Calculated properties

We ran r2SCAN+D4 on 36H-SiC (P3m1) (+4.5% uniaxial strain along [0001]) and found that its m$_e$* is 0.57 m_e. When unstrained SiC (α, P63mc) is measured, the electron mass is 0.6 m_e (averaged effective mass). When trigonal ZnCdSr$_2$O$_2$Se$_2$ (P3m1) (at the lattice parameters of Sr$_2$CdZnO$_2$S$_2$) is calculated with LAK, the computed E$_g$ is 2.53 eV. We ran PET-MAD-S 1.6 (machine-learned potential) on monoclinic Al$_4$Ga$_2$N$_5$As (Cm) and found that its V/N is 12.2 Å3/atom. When monoclinic C$_2$H$_9$N$_4$Te$_4$P (Cc) is calculated with rVV10, the m$_e$* is 0.98 m_e. We ran HSE06+D3 on triclinic C$_{10}$H$_7$N$_3$ (P$\bar{1}$) and found that its V/N is 10.3 Å3/atom. Experimentally, C10H7N3 (P-1) has a volume of 10.36 Å³/atom (114 K, diffraction). When trigonal MoV$_3$N$_2$ (P3m1) is calculated with r2SCAN+rVV10, the average DOS within approximately ±0.2 eV of the Fermi level is 0.607 states/eV per atom. We ran DFT-HSE06 on rhombohedral CoLa$_2$Ba (R$\bar{3}$m) and found that its K$_0$ is 21 GPa. When CsCl-type RuTi is calculated with DFT-r2SCAN, the V/N is 14.5 Å3/atom. As measured, RuTi (Pm-3m) has a volume of 14.42 Å³/atom (diffraction). We ran DFT-HSE06 on Mg2SiS4 (P-3m1) (-2% uniaxial strain along [11-20]) and found that its computed minimum direct band gap is 3.405 eV, its hole eff. mass (directional harmonic avg.) is 1.118 m_e, its energy difference ΔE with respect to the unstrained lattice is 1.300 meV atom⁻¹ and its uniaxial stress (+ tensile, − compressive) is -1.279 GPa. When NbWRu2Rh2 (Imm2) is calculated with DFT-r2SCAN, the V/N is 15.1 Å3/atom. We ran HSE06+D3 on C8H6S2 (P21/c) (-0.75% uniaxial strain along [001]) and found that its computed minimum direct band gap is 3.588 eV, its hole eff. mass (directional harmonic avg.) is 5.320 m_e, its energy difference ΔE with respect to the unstrained lattice is 0.061 meV atom⁻¹ and its uniaxial stress (+ tensile, − compressive) is -0.032 GPa. We ran DFT-PBEsol on GeSi5 (P-3m1) (+1% uniaxial strain along [0001]) (remark: doubtful: the gap is so narrow that the bands may be inverted) and found that its hole eff. mass (directional harmonic avg.) is 0.187 m_e. When NaBaLaBr6 (P3) is calculated with MACE-MPA-0 (machine-learned potential), the K$_0$ is 28 GPa. We ran DFT-PBEsol on BaTaIrO6 (P312) (remark: without LO-TO splitting) and found that its maximum zone-center phonon frequency (no LO-TO splitting) is 707 cm⁻¹. When orthorhombic Sr$_3$BaO$_8$ (Fmmm) (uniaxially strained by -3% along [001]) is calculated with DFT-PBEsol, the energy difference ΔE with respect to the unstrained lattice is 9.411 meV atom⁻¹ and the uniaxial stress (+ tensile, − compressive) is -6.568 GPa. When hexagonal PbAgSr (P$\bar{6}$2m) is calculated with DFT (LDA) (remark: doubtful: it includes the strain energy of another functional's geometry), the heat of formation is -0.39 eV atom⁻¹.